DFT results

In the lab, Ta (Im-3m) shows a bulk modulus of 192 GPa (bcc, single crystal, 300 K, adiabatic). Within DFT (PBEsol), Ta in Im-3m is found to have a bulk modulus K of 210 GPa.
As measured, WO3 (P21/c) has a bulk modulus of 27 GPa. WO3 in Pm-3m was studied in DFT (PBEsol), where its bulk modulus K equals 247 GPa.
In experiments on Ca2TiSiO6 (Fm-3m), the bulk modulus is 185 GPa (in situ X-ray diffraction equation of state). Within rigid-ion Morse (force field), Ca2TiSiO6 in P4/mmm, no. 123 is found to have a bulk modulus K of 203 GPa.
Within SevenNet-l3i5 (machine-learned potential), AgScF4 in R-3m, no. 166 is found to have a bulk modulus K of 72 GPa.
AgSrN in P42/mmc, no. 131 was studied in DFT (PBE), where its bulk modulus K equals 68 GPa.
Cu2SnGeO6 in R3 was studied in DFT (PBEsol), where its bulk modulus K equals 194 GPa.
Within PET-OMAD-S+D3(BJ) (machine-learned potential), Mg2SnSiN4 in I-4 is found to have a bulk modulus K of 154 GPa.
Within Stillinger-Weber (force field), Cd2Hg2SeTe3 in Cm, no. 8 is found to have a bulk modulus K of 45 GPa.
Cs3MgCl5 in I4/mcm, no. 140 was studied in SevenNet-l3i5+D3(BJ) (machine-learned potential), where its bulk modulus K equals 13 GPa.
Within DFT (PBEsol), In3P2Sb in I-4m2, no. 119 is found to have a bulk modulus K of 57 GPa.
PtSn2 in Fm-3m, no. 225 (on the lattice of PtGa2) was studied in PET-MAD-S 1.6 (machine-learned potential), where its bulk modulus K equals 355 GPa.
Within DFT (PBE), KBa3Ru2O9 in P63/mmc, no. 194 is found to have a bulk modulus K of 47 GPa.
Within DFT (r2SCAN), Sc4GaN5 in Immm (on the lattice of Sc4InN5) is found to have a bulk modulus K of 169 GPa.
Within PET-MAD-S 1.6 (machine-learned potential), Cu3PAs in Cmme, no. 67 is found to have a bulk modulus K of 100 GPa.
Within DFT (PBE), Mg2SnGeO6 in R3, no. 146 is found to have a bulk modulus K of 167 GPa.
TiTaRu2 in P4/mmm, no. 123 was studied in MACE-MPA-0 (machine-learned potential), where its bulk modulus K equals 225 GPa.